Calculated properties

r2SCAN+SOC gives YScSn2 (Amm2) an enthalpy of formation of -0.8 eV per atom.

r2SCAN+D3(BJ)-ATM gives cubic Ge₂In₂O₇ an enthalpy of formation of -1.9 eV per atom.

r2SCAN predicts that Au₄InNi (P4/mmm) has an enthalpy of formation of 0.0 eV per atom.

rVV10 predicts that MnCuSe2 (P-4m2) has an enthalpy of formation of -0.2 eV per atom.

HSE06 predicts that Pt10PbGe (P-1) has an enthalpy of formation of -0.2 eV per atom.

r2SCAN+SOC predicts that Al₂MoTi₃ (P-3m1) has an enthalpy of formation of -0.4 eV per atom.

HSE06+D3(BJ) gives S₈Sn₃Zr (R-3m) an enthalpy of formation of -0.9 eV per atom.

vdW-DF3-opt2 gives AlC₂Hf₄Ru (P-6m2) an enthalpy of formation of -0.7 eV per atom.

r2SCAN+D3(BJ)-ATM predicts that SSb₃ScSe₄Te (Pm) has an enthalpy of formation of -0.6 eV per atom.

MACE-MPA-0+D3(BJ) (machine-learned potential) gives ZrTiPt2Si2 (P-4m2) an enthalpy of formation of -1.0 eV per atom.

r2SCAN gives CK₃N₄NaSi (Cm) an enthalpy of formation of -0.4 eV per atom.

BEEF-vdW gives Hf2SSeTe2 (Pm) an enthalpy of formation of -1.1 eV per atom.

r2SCAN predicts that Sc₂Te (P-3m1) has an enthalpy of formation of -0.7 eV per atom.

r2SCAN+D3(BJ) gives H₃I₃Se₃Ti₂Zr (Cm) an enthalpy of formation of -1.0 eV per atom.

WC gives Mg₂O₃Sr (Immm) an enthalpy of formation of -2.8 eV per atom.

PBEsol predicts that TiPtCoAl (F-43m) (remark: not the ground state) has an enthalpy of formation of -0.8 eV per atom.

HSE06 predicts that TiTaAl2 (Cmmm) has an enthalpy of formation of -0.4 eV per atom.

WC predicts that GeSeSnTe (P4mm) has an enthalpy of formation of -0.3 eV per atom.

PBEsol gives AlB₄Zr (Pmmm) (superlattice with a 1 + 1 repeat) an enthalpy of formation of -0.5 eV per atom.

AM05 gives Ba₃Bi₄O₉ (R32) (remark: doubtful: it includes the strain energy of another functional's geometry) an enthalpy of formation of -1.7 eV per atom.

WC predicts that CdHg₂S₃ (P3m1) (remark: doubtful: it includes the strain energy of another functional's geometry) has an enthalpy of formation of -0.3 eV per atom.

MS-B86bl predicts that GeIr (Pnma) (remark: doubtful: it includes the strain energy of another functional's geometry) has an enthalpy of formation of -0.3 eV per atom. Experimentally, it has a formation enthalpy of -66.2 kJ/mol (by direct synthesis calorimetry).

r2SCAN gives Ni5ZnSe (P4/mmm) an enthalpy of formation of -0.1 eV per atom.

PET-OMAD-S (machine-learned potential) predicts that AgAuPSbSr₂ (Cm) has an enthalpy of formation of -0.8 eV per atom.